Within PET-OMAD-S (machine-learned potential), trigonal MgHg₂N₂ (P-3m1, trigonal) is found to have an elastic constant C44 of 53.34 GPa, a Poisson's ratio (Hill average) of 0.333, a longitudinal speed of sound in a polycrystal of 3.939 km/s, a transverse speed of sound in a polycrystal of 1.970 km/s and an elastic Debye temperature of 273.7 K.
trigonal CSi₃ (P3m1, trigonal) was studied in PET-MAD-S 1.6 (machine-learned potential), where its elastic constant C44 equals 72.31 GPa, its Poisson's ratio (Hill average) equals 0.238, its Vickers hardness (empirical estimate) equals 10.95 GPa, its longitudinal speed of sound in a polycrystal equals 8.760 km/s, its transverse speed of sound in a polycrystal equals 5.136 km/s and its elastic Debye temperature equals 694.5 K.
Within PET-OMAD-S+D3(BJ) (machine-learned potential), In5Sb4Bi (R3m) is found to have an elastic constant C44 of 17.20 GPa, a Poisson's ratio (Hill average) of 0.299, a longitudinal speed of sound in a polycrystal of 3.304 km/s, a transverse speed of sound in a polycrystal of 1.771 km/s and an elastic Debye temperature of 181.8 K.
tetragonal NbAs (I4₁md, tetragonal) was studied in DFT (LDA), where its elastic constant C44 equals 76.24 GPa, its Poisson's ratio (Hill average) equals 0.292, its longitudinal speed of sound in a polycrystal equals 6.101 km/s, its transverse speed of sound in a polycrystal equals 3.309 km/s and its elastic Debye temperature equals 426.9 K. In the lab, NbAs (I41md) shows a Debye temperature of 450 K (Weyl semimetal phase, single crystal, calorimetric, thermal relaxation calorimetry).
Within PET-MAD-S 1.6 (machine-learned potential), Zr3Ge3N8 (R3) is found to have an elastic constant C44 of 64.10 GPa, a Poisson's ratio (Hill average) of 0.256, a longitudinal speed of sound in a polycrystal of 6.186 km/s, a transverse speed of sound in a polycrystal of 3.541 km/s and an elastic Debye temperature of 503.7 K.
Within PET-OMAD-S (machine-learned potential), trigonal In₂Ga₃AsN₆ (P3m1, trigonal) is found to have an elastic constant C44 of 50.63 GPa, a Poisson's ratio (Hill average) of 0.356, a longitudinal speed of sound in a polycrystal of 5.686 km/s, a transverse speed of sound in a polycrystal of 2.688 km/s and an elastic Debye temperature of 380.6 K.
trigonal PbTaAsO₆ (P312, trigonal) was studied in MACE-MPA-0 (machine-learned potential), where its elastic constant C44 equals 30.86 GPa, its Poisson's ratio (Hill average) equals 0.301, its longitudinal speed of sound in a polycrystal equals 4.519 km/s, its transverse speed of sound in a polycrystal equals 2.409 km/s and its elastic Debye temperature equals 329.8 K.
FeCoS2 (R-3m) was studied in PET-OMat-S (machine-learned potential), where its elastic constant C44 equals 35.18 GPa, its Poisson's ratio (Hill average) equals 0.357, its longitudinal speed of sound in a polycrystal equals 4.494 km/s, its transverse speed of sound in a polycrystal equals 2.122 km/s and its elastic Debye temperature equals 296.6 K.
In2Ga2As3Sb (R3m) was studied in SevenNet-l3i5 (machine-learned potential), where its elastic constant C44 equals 17.51 GPa, its Poisson's ratio (Hill average) equals 0.314, its Vickers hardness (empirical estimate) equals 3.003 GPa, its longitudinal speed of sound in a polycrystal equals 3.738 km/s, its transverse speed of sound in a polycrystal equals 1.948 km/s and its elastic Debye temperature equals 212.8 K.
Within PET-OMat-S (machine-learned potential), rhombohedral Zr₂FePd₃ (R-3m, rhombohedral) is found to have an elastic constant C44 of 46.25 GPa, a Poisson's ratio (Hill average) of 0.327, a longitudinal speed of sound in a polycrystal of 4.935 km/s, a transverse speed of sound in a polycrystal of 2.500 km/s and an elastic Debye temperature of 325.2 K.
rhombohedral CoCu (R-3m, rhombohedral) was studied in MACE-MPA-0 (machine-learned potential), where its elastic constant C44 equals 61.85 GPa, its Poisson's ratio (Hill average) equals 0.308, its longitudinal speed of sound in a polycrystal equals 5.591 km/s, its transverse speed of sound in a polycrystal equals 2.944 km/s and its elastic Debye temperature equals 434.8 K.
trigonal CrZrHfN₃ (P3m1, trigonal) was studied in PET-OMat-S (machine-learned potential), where its elastic constant C44 equals 156.9 GPa, its highest zone-centre vibration of the computed cell equals 535.3 cm⁻¹, its Poisson's ratio (Hill average) equals 0.240, its longitudinal speed of sound in a polycrystal equals 6.524 km/s, its transverse speed of sound in a polycrystal equals 3.816 km/s and its elastic Debye temperature equals 569.9 K.
cubic Au₃Zn (Pm-3m, cubic) was studied in DFT (PBEsol), where its elastic constant C44 equals 31.11 GPa, its Poisson's ratio (Hill average) equals 0.434, its longitudinal speed of sound in a polycrystal equals 3.354 km/s, its transverse speed of sound in a polycrystal equals 1.147 km/s and its elastic Debye temperature equals 153.3 K.
Within SevenNet-0 (machine-learned potential), tetragonal ZrZn₂Ge (P4/mmm, tetragonal) is found to have an elastic constant C44 of 27.83 GPa, a Poisson's ratio (Hill average) of 0.375, a longitudinal speed of sound in a polycrystal of 4.647 km/s, a transverse speed of sound in a polycrystal of 2.080 km/s and an elastic Debye temperature of 271.0 K.
Within CHGNet 0.3.0 (machine-learned potential), tetragonal CaCoCO₂ (P4/mmm, tetragonal) is found to have an elastic constant C44 of 25.30 GPa, a Poisson's ratio (Hill average) of 0.347, a longitudinal speed of sound in a polycrystal of 6.871 km/s, a transverse speed of sound in a polycrystal of 3.328 km/s and an elastic Debye temperature of 507.0 K.
Within MACE-MPA-0 (machine-learned potential), tetragonal TiYAl₂O₆ (P4/mmm, tetragonal) is found to have an elastic constant C44 of 75.55 GPa, a Poisson's ratio (Hill average) of 0.281, a longitudinal speed of sound in a polycrystal of 8.517 km/s, a transverse speed of sound in a polycrystal of 4.699 km/s and an elastic Debye temperature of 725.1 K.
Within SevenNet-0 (machine-learned potential), rhombohedral In₆GaSb₇ (R3m, rhombohedral) is found to have an elastic constant C44 of 11.72 GPa, a Poisson's ratio (Hill average) of 0.348, a Vickers hardness (empirical estimate) of 1.907 GPa, a longitudinal speed of sound in a polycrystal of 3.177 km/s, a transverse speed of sound in a polycrystal of 1.534 km/s and an elastic Debye temperature of 156.1 K.
Within MACE-MPA-0 (machine-learned potential), tetragonal Li₂TaSbO₆ (P4/m, tetragonal) is found to have an elastic constant C44 of 76.85 GPa, a Poisson's ratio (Hill average) of 0.228, a longitudinal speed of sound in a polycrystal of 6.848 km/s, a transverse speed of sound in a polycrystal of 4.064 km/s and an elastic Debye temperature of 591.6 K.
Zr4CoHg (I422) was studied in MACE-MPA-0 (machine-learned potential), where its elastic constant C44 equals 23.88 GPa.
Fe9Ga2Si (I4/mmm) was studied in PET-OMat-S (machine-learned potential), where its elastic constant C44 equals 130.4 GPa.
hexagonal HfTi₅N₆ (P-6m2, hexagonal) was studied in PET-MAD-S 1.6 (machine-learned potential), where its elastic constant C44 equals 147.7 GPa.
Within PET-MAD-S 1.6 (machine-learned potential), CsTlF2 (P4/mmm) is found to have an elastic constant C44 of 8.67 GPa, a Poisson's ratio (Hill average) of 0.326, a longitudinal speed of sound in a polycrystal of 2.691 km/s, a transverse speed of sound in a polycrystal of 1.367 km/s and an elastic Debye temperature of 156.9 K.
Within PET-OMAD-S (machine-learned potential), trigonal Ti₂VCN₂ (P3m1, trigonal) is found to have an elastic constant C44 of 191.9 GPa, a Poisson's ratio (Hill average) of 0.249, a longitudinal speed of sound in a polycrystal of 9.397 km/s, a transverse speed of sound in a polycrystal of 5.433 km/s and an elastic Debye temperature of 858.5 K.
Within MEAM (force field), tetragonal MnCo₃ (P4/mmm, tetragonal) is found to have an elastic constant C44 of 111.1 GPa, a Poisson's ratio (Hill average) of 0.387, a longitudinal speed of sound in a polycrystal of 5.376 km/s, a transverse speed of sound in a polycrystal of 2.306 km/s and an elastic Debye temperature of 346.9 K.